{"formula": "Cu3N", "sg": "Pm-3m", "xc": "BLYP", "atomic volume [Å3/atom]": 14.6, "measured": "volume = 13.87 Å³/atom (diffraction)"}
{"formula": "AsCuGa₂S₂", "sg": "I-4m2, tetragonal", "xc": "LDA", "formation energy [eV/atom]": -0.53}
{"formula": "TaBSe", "sg": "R-3m", "xc": "rVV10", "DOS within ~0.2 eV of EF [states/eV per atom]": 0.209, "Hill shear modulus [GPa]": 48.05, "polycrystalline Young's modulus (Hill) [GPa]": 119.4, "C11 [GPa]": 261.1, "C12 [GPa]": 64.73, "C13 [GPa]": 20.98}
{"formula": "CaSbO2Cl", "sg": "P21/m", "case": "+1% biaxial strain in the (001) plane", "xc": "HSE06", "computed direct band gap [eV]": 4.885}